DFT results

crystal  space group  functional  remark  E_f [eV/atom]  experiment
monoclinic CuO  C2/c  vdW-DF-cx  -  -0.64  formation enthalpy = -156 kJ/mol (monoclinic)
Ir2S3  Pbcn  revPBE+D3  -  -0.48  formation enthalpy = -234 kJ/mol
alunite (KAl3(SO4)2(OH)6)  -  r²SCANh  -  -2.02  formation enthalpy = -5170 kJ/mol, or -2.0608 eV/atom (alunite, 298 K)
wurtzite ZnS  P6_3mc, No. 186  r²SCAN  -  -0.98  ZnS (phase not stated): formation enthalpy = -202.9 kJ/mol, or -1.051 eV/atom (298 K)
KTP-type TlTiO(PO4)  -  HSE06+D3  D3 may have made this false  -2.47  -
tetragonal LaOCl  P4/nmm, No. 129  vdW-DF-cx  -  -3.35  formation enthalpy = -993.7 kJ/mol (powder, 298 K)
orthorhombic CaZrO3  Pnma, No. 62  GGA-PBEsol  -  -3.38  formation enthalpy = -1765.2 kJ/mol (298 K)
tetragonal Pb3O4  P4_2/mbc, No. 135  PBE0  -  -0.99  formation enthalpy = -172.4 kcal/mol (291 K)